Simulation summary

SevenNet-l3i5 (machine-learned potential) gives NiCo₇Fe₂ (space group P3m1) (remark: without LO-TO splitting) a highest zone-center phonon of 413 cm-1. PBE+U predicts that TiMn4Fe3O12 (space group Im-3) has a volume of 10.3 Å³/atom. PET-OMat-S+D3(BJ) (machine-learned potential) predicts that ordered Hf₀.₅Zr₀.₅Se₂ (space group I-4m2) (remark: without LO-TO splitting) has a highest zone-center phonon of 207 cm-1. MACE-MPA-0 (machine-learned potential) gives NbRuN (space group P3m1) (remark: doubtful: it relaxed to a cell whose proportions differ from the given one's by over 8%) a lowest optical phonon at the zone centre (negative if imaginary) of 58.77 cm⁻¹. r2SCAN meta-GGA predicts that wurtzite beryllium selenide (space group P6₃mc) (+1.5% (0001) biaxial strain) has a volume of 17.7 Å³/atom. r2SCAN+rVV10 gives Sr₂BaGe₃O₉ (space group P4/mmm) a computed smallest direct gap of 1.071 eV. PET-OMat-S (machine-learned potential) predicts that Ni₃CoB₂ (space group Fmm2) (uniaxial strain ε = +1% along [001]) has a volume of 8.7 Å³/atom. GGA-PBE gives 4H-SiC (space group P63mc) (-1.2% biaxial strain in the (0001) plane) a hole mass (harmonic mean over directions) of 0.724 m_e. When unstrained SiC (4H, P63mc) is measured, the hole mass is 1 m_e (300 K). Stillinger-Weber (force field) gives Zn₆S₅Se (space group P-4m2) an elastic constant C44 of 27.44 GPa, a Poisson's ratio (Hill average) of 0.358, a longitudinal speed of sound in a polycrystal of 5.145 km/s, a transverse speed of sound in a polycrystal of 2.420 km/s and an elastic Debye temperature of 297.1 K. PBEsol+D3 predicts that PbSrCs₂Cl₆ (space group P4/mmm) has a volume of 34.8 Å³/atom. HSEsol gives A-lanthanum sesquioxide a computed band gap of 5.29 eV. In experiments on it, the band gap is 5.8 eV (hexagonal). GGA-PBE predicts that AlB5N6 (space group P3m1) has a lattice constant a of 2.653 Å, a lattice constant c of 13.22 Å, a density of 3.402 g/cm³ and a mean distance to the nearest neighbour of 1.581 Å. B3LYP gives Al₃As₂Sb (space group Imm2) (shear strain of +1.12% between the [100] and [001] directions) a computed smallest direct gap of 2.553 eV. GGA-PBEsol gives a freestanding sheet of NiO₈F₂ a mean distance to the nearest neighbour of 1.580 Å, a height between the outermost atoms of 3.893 Å, a lattice constant a of 4.534 Å and a mean distance from the F site to its 4 nearest neighbours of 2.269 Å. PBE0 gives calcium titanosilicate (space group C2/c) (+4.5% (100) biaxial strain) a computed band gap of 5.09 eV. SevenNet-0 (machine-learned potential) gives ditantalum pentoxide (space group Cmmm) (uniaxial strain ε = +3% along [100]) a volume of 14.3 Å³/atom. Experiment gives unstrained Ta2O5 (Pmmm) a volume of 12.73 Å³/atom (diffraction). PET-OMAD-S (machine-learned potential) predicts that YScN₂ (space group C2/m) has a bulk modulus of 170 GPa. PET-MAD-S 1.6 (machine-learned potential) gives indium monophosphide (+1.2% (110) biaxial strain) a volume of 26.1 Å³/atom. In experiments on unstrained InP (F-43m), the volume is 25.27 Å³/atom (diffraction). GGA-PBE predicts that ordered Mg₀.₂₅Cd₀.₇₅ (space group Pm-3m) has a volume of 22.6 Å³/atom. Measurements on Mg0.25Cd0.75 (P63/mmc) find a volume of 21.22 Å³/atom (diffraction). revTPSS predicts that ordered NdAl₀.₅Ga₀.₅O₃ (space group R-3) (-1.5% (0001) biaxial strain) has a magnetic moment of 0.60 μB/atom. rVV10 predicts that ScFeBC (space group P4mm) has a density of states within about 0.2 eV of the Fermi level of 0.556 states/eV per atom, a spin polarisation near the Fermi level of -45.80 % and a largest spin moment on one atom of 1.374 μB. GGA-PBE gives scheelite-type KO₄I an electron effective mass of 0.75 m_e. GGA-PBEsol predicts that SiO2 (space group Fd-3m) (remark: without LO-TO splitting) has a highest zone-center phonon of 1190 cm-1. In experiments on SiO2 (rutile (stishovite), P42/mnm), the highest zone-centre phonon is 967 cm⁻¹ (Raman scattering). GGA-PBEsol predicts that CoNi2Sn6 (space group Immm) has a density of states within about 0.2 eV of the Fermi level of 0.403 states/eV per atom.